crystal & symmetry & case & method & remark & result & measured \\
\hline
AlBAs2 & R3m & +0.8% biaxial strain in the (0001) plane & GGA-PBEsol & - & S-wave velocity of the polycrystalline material 3.718 km s⁻¹; θD from the mean sound velocity 464.0 K & - \\
rocksalt BaS & Fm-3m & +1.5% biaxial strain in the (111) plane & RPBE & - & electron effective mass 0.47 m0 & - \\
Si2GeSn & P-4m2 & - & B3PW91 & - & theoretical VBM–CBM gap 1.25 eV & - \\
CaF2 & Fm-3m & +0.5% uniaxial strain along [001] & GGA-PBEsol & - & D_calc 3.236 g/cc; mean nearest-neighbour (NN) spacing 2.352 Å; smallest first-neighbour distance of calcium 2.352 Å; maximum distance from Ca to its first-shell neighbors 2.352 Å; mean transverse normal strain -0.112 % & unstrained CaF2 (cubic, Fm-3m): density 3.18 g/cm³ (293 K) \\
PtCu3 & Pm-3m & +1.2% uniaxial strain along [001] & GGA-PBEsol & - & density of states within about 0.2 eV of the Fermi energy 0.459 states/eV per atom; average Fermi velocity 5.060 10⁵ m/s; isotropically averaged Drude plasma energy 6.609 eV; intraband plasma frequency ωp (E ∥ ab) 6.644 eV; unscreened plasma frequency along c 6.537 eV; (ρλ)_avg over directions 8.560 10⁻¹⁶ Ω m² & - \\
InAlN2 & R3m & +3% biaxial strain in the (0001) plane & PBEsol on HSE06 bands+SOC & - & electron mobility (directional average, 300 K) 1423 cm2/V·s; mean μe in the strained plane at room temperature 1455 cm2/V·s; cross-plane electron mobility (normal to the strained plane, 300 K) 1359 cm2/V·s; hole mobility at room temperature averaged over x, y and z 56.13 cm2/V·s; average μh in the strain plane at room temperature 75.80 cm2/V·s; μh (300 K, perpendicular to the strained plane) 16.78 cm2/V·s & - \\
Al3As2Sb & I-4m2 & - & GGA-PBEsol & doubtful & relative permittivity εr (electronic contribution, averaged over directions) 10.72; direction-averaged n(0) 3.274 & - \\
CsCl-type CoAl & - & - & GGA-PBEsol & - & elastic stiffness c44 154.4 GPa; Poisson's ratio (Hill) 0.246; speed of sound (longitudinal, polycrystalline) 7.469 km s⁻¹; S-wave velocity of the polycrystalline material 4.337 km s⁻¹; θD from the mean sound velocity 639.7 K & Debye temperature 630 K (calorimetric, adiabatic low-temperature calorimetry) \\
L11 PtCu & R-3m & - & EAM (force field) & - & atomic volume 12.8 Å³ per atom & - \\
Ga2AlP2Sb & Cm & - & PET-OMat-S+D3(BJ) (machine-learned potential) & - & θD from the mean sound velocity 359.4 K & - \\
Li3In2 & R-3m & +4.5% shear strain between [1-100] and [0001] & PET-OMAD-S (machine-learned potential) & - & E_strain 2.313 meV per atom; σ_shear 0.911 GPa & - \\
shandite Rh3Sn2S2 & - & - & GGA-PBE & - & density of states within about 0.2 eV of the Fermi energy 0.617 states/eV per atom & - \\
rock-salt TiB & Fm-3m & - & GGA-PBEsol & - & D_calc 4.305 g/cc; mean nearest-neighbour (NN) spacing 2.245 Å; unit cell dimension a 4.490 Å; average B-site bond length (6 nearest neighbors) 2.245 Å & TiB (Pnma): density 4.565 g/cm³ (X-ray density) \\
zincblende BP & - & at 2 GPa & LDA & - & atomic volume 11.1 Å³ per atom & BP (F-43m) at ambient pressure: volume 11.77 Å³/atom (diffraction) \\
CaMg2Sb2 & P-3m1 & +1% biaxial strain in the (0001) plane & GGA-PBEsol & - & ε⊥ (normal to the (0001) plane) -0.673 % & - \\
InGaAlAs3 & Imm2 & - & WC & - & directionally averaged hole effective mass (harmonic mean) 0.083 m0 & - \\
cubic LuH2 & - & - & vdW-DF-cx & - & density of states within about 0.2 eV of the Fermi energy 0.191 states/eV per atom; average Fermi velocity 7.237 10⁵ m/s & - \\
CaAl2S4 & I-4 & - & GGA-PBEsol & - & D_calc 2.396 g/cc; mean nearest-neighbour (NN) spacing 2.335 Å; unit cell dimension a 6.281 Å; lattice constant c 7.809 Å; average Ca-site bond length (4 nearest neighbors) 2.824 Å & - \\
PtS & P42/mmc & +1% uniaxial strain along [001] & GGA-PBEsol & - & unit cell dimension a 3.453 Å; lattice constant c 6.127 Å; D_calc 10.33 g/cc; mean nearest-neighbour (NN) spacing 2.308 Å; smallest first-neighbour distance of sulfur 2.308 Å; maximum distance from S to its first-shell neighbors 2.308 Å & unstrained PtS (cooperite, P42/mmc): a = 3.47, c = 6.12 Å, density 10.254 g/cm³ (X-ray) \\
TaRuRhAl & P4mm & - & rev-vdW-DF2 & - & atomic volume 14.6 Å³ per atom & - \\
LiScS2 & R-3m & at 4 GPa & GGA-PBEsol & - & theoretical direct band gap 2.360 eV & - \\
B2 ScAg & Pm-3m & at 2.5 GPa & revPBE & - & atomic volume 20.1 Å³ per atom & ScAg (Pm-3m) at ambient pressure: volume 19.86 Å³/atom (diffraction) \\
CuAu-ordered GaAlN2 & P-4m2 & - & GW (G0W0 from PBE) & - & theoretical VBM–CBM gap 4.30 eV & - \\
Ag2AlGaTe4 & I-4 & - & PBE+D3 & - & atomic volume 30.9 Å³ per atom & - \\